Calculated properties

| crystal | space group | method | remark | result | experiment |
|---|---|---|---|---|---|
| TiTa₂ | P3̄m1 | r2SCAN+rVV10 | - | largest local moment 0.42 μB; saturation magnetization 0.00 T; unsigned degree of spin polarisation at E_F 0.00 %; FM stabilisation energy against the most favourable competing order -7 meV per magnetic atom | - |
| Cu3Ta2O8 | P-1 | DFT-r2SCAN | - | largest local moment 0.68 μB; saturation magnetization 0.00 T; FM stabilisation energy against the most favourable competing order -9 meV per magnetic atom | - |
| CuPd₄O₅ | Cccm | r2SCAN+U | - | largest local moment 0.64 μB; saturation magnetization 0.00 T; unsigned degree of spin polarisation at E_F 0.00 %; FM stabilisation energy against the most favourable competing order -29 meV per magnetic atom | - |
| CaMnO3 | Pnma | r2SCANh | - | largest local moment 2.49 μB; saturation magnetization 0.00 T; FM stabilisation energy against the most favourable competing order -35 meV per magnetic atom | ordered moment 2.6 μB (for Mn) |
| O1-CoO₂ | - | DFT-r2SCAN | the magnetic order is undecided | largest local moment 0.86 μB; saturation magnetization 0.00 T | - |
| NiPd₄O₅ | Ama2 | r2SCAN+U | - | largest local moment 1.58 μB; saturation magnetization 0.00 T; FM stabilisation energy against the most favourable competing order -5.1 meV per magnetic atom | - |
| InMo₃Se₆ | Amm2 | DFT-r2SCAN | the magnetic order is undecided | largest local moment 0.11 μB; saturation magnetization 0.01 T; unsigned degree of spin polarisation at E_F 17 %; FM stabilisation energy against the most favourable competing order 1 meV per magnetic atom | - |
| Ce2CH2 | P-3m1 | r2SCAN+D4 | the magnetic order is undecided | largest local moment 0.66 μB; saturation magnetization 0.28 T; unsigned degree of spin polarisation at E_F 75 %; FM stabilisation energy against the most favourable competing order 1.7 meV per magnetic atom | - |
| Li₃Mo₂N₄ | P6̄m2 | DFT-r2SCAN | the magnetic order is undecided | largest local moment 0.14 μB; saturation magnetization 0.02 T; unsigned degree of spin polarisation at E_F 23 %; FM stabilisation energy against the most favourable competing order 0.0 meV per magnetic atom | - |
| CuB₂O₄ | P4₂/mnm | r2SCAN+U | - | largest local moment 0.68 μB; saturation magnetization 0.00 T; FM stabilisation energy against the most favourable competing order -1 meV per magnetic atom | - |
| MnFeCo4GaSi | P4/mmm | DFT-r2SCAN | - | largest local moment 3.05 μB; saturation magnetization 1.31 T; unsigned degree of spin polarisation at E_F 90 %; FM stabilisation energy against the most favourable competing order 105 meV per magnetic atom | - |
| PaGeTe | P4/nmm | r2SCAN+D4 | - | largest local moment 0.62 μB; saturation magnetization 0.00 T; unsigned degree of spin polarisation at E_F 0.00 %; FM stabilisation energy against the most favourable competing order -16 meV per magnetic atom | - |